Compound & Space group & System & expt. & Theory & Remark & Volume [Å³ per atom] \\
\hline
CSe2 & P42/mnm & P = 4.5 GPa & - & rVV10 & - & 22.6 \\
SnNi4S4 & I-42m & - & - & PET-OMat-S (machine-learned potential) & - & 16.8 \\
AgCuZnSnTe4 & Ama2 & - & - & PET-OMAD-S (machine-learned potential) & - & 29.7 \\
Mg3Pt3Zn2 & Immm & +1% biaxial strain in the (001) plane & - & r2SCAN meta-GGA & - & 15.3 \\
beta-PbO2 & - & - & volume = 13.88 Å³/atom (diffraction) & r2SCAN+rVV10 & - & 14.2 \\
L10 VRh & - & - & volume = 13.58 Å³/atom (diffraction) & PET-OMat-S (machine-learned potential) & - & 13.7 \\
V3PtB4 & Pmmm & -1.5% biaxial strain in the (001) plane & - & PET-OMAD-S (machine-learned potential) & - & 9.1 \\
Mg3TaO4 & Cmmm & - & - & r2SCAN meta-GGA & - & 9.8 \\
ordered ZnGa0.5Al0.5 & C2/m & ε_biax = -1.2% in the (001) plane & - & HSE06 hybrid DFT & doubtful: it relaxed to a cell whose proportions differ from the given one's by over 8% & 15.9 \\
BNH5I & Cmc21 & - & - & r2SCAN+rVV10 & - & 12.3 \\
WFe2Ni & P4/mmm & - & - & GGA-PBEsol & - & 11.4 \\
PtHgF6 & R-3 & -1.6% uniaxial strain along [0001] & - & r2SCAN meta-GGA & - & 14.1 \\
ordered Sc4Sn0.5Si1.5N & Amm2 & - & - & GGA-PBEsol & - & 18.1 \\
Sr2CuPd3P4 & P-4m2 & ε_biax = -1.5% in the (001) plane & - & r2SCAN meta-GGA & - & 17.7 \\
PtCo3Al4 & Im-3m & - & - & r2SCAN meta-GGA & - & 12.3 \\
Cs3VO2S2 & Imm2 & - & - & GGA-PBEsol & - & 31.8 \\
MgInFeCl6 & P312 & - & - & r2SCAN meta-GGA & - & 23.9 \\
Ba3RhC3N3 & P63/m & +0.8% strain applied along the [11-20] axis & - & r2SCAN meta-GGA & - & 21.7 \\
TiNb5NiPt & Pmm2 & - & - & r2SCAN meta-GGA & - & 16.6 \\
ordered Ti4Mo0.5W0.5Co3 & I4/mmm & - & - & r2SCAN meta-GGA & doubtful: a missing or small moment may come from starting with too little spin, or none & 13.7 \\
ordered Cs0.5Rb0.5F2 & C2/m & - & - & PET-MAD-S 1.6 (machine-learned potential) & - & 20.5 \\
V3Al & Cmcm & - & - & optB88-vdW & - & 13.9 \\
Sc2Zr3Co2 & C2/m & at 3 GPa & - & HSE06 hybrid DFT & - & 19.0 \\
BaPdAgBiSb & Pma2 & P = 3 GPa & - & GGA-PBEsol & - & 24.7 \\